Computed values

| compound | space group | system | theory | remark | ω_max(Γ) [cm-1] | experiment |
|---|---|---|---|---|---|---|
| CGa4Cl6O | R3m | - | HSE06+D3(BJ) | without LO-TO splitting | 2274 | - |
| SrCuSi | P6_3/mmc | - | PBEsol | without LO-TO splitting | 313 | - |
| Cd3Zn2S4Se | R3m | -1.5% uniaxial strain along [11-20], other dimensions held | PBEsol | without LO-TO splitting | 336 | - |
| AcZn2VN4 | I-42m | under uniaxial strain of +1% in the [001] direction | PBEsol | without LO-TO splitting | 779 | - |
| LaHBrI | R3m | 1 GPa | SevenNet-l3i5+D3(BJ) (machine-learned potential) | without LO-TO splitting | 1038 | - |
| alpha-germanium(IV) nitride | - | under uniaxial strain of -2.4% in the [11-20] direction | PBEsol | without LO-TO splitting | 889 | unstrained Ge3N4 (Fd-3m): highest zone-centre phonon 854 cm⁻¹ (polycrystal, Raman) |
| Ta2SiC | P6_3/mmc | - | PBEsol | without LO-TO splitting | 649 | - |
| Lu3GeSe2 | Immm | in the Sc3GeSe2 lattice | HSE06 | without LO-TO splitting | 240 | - |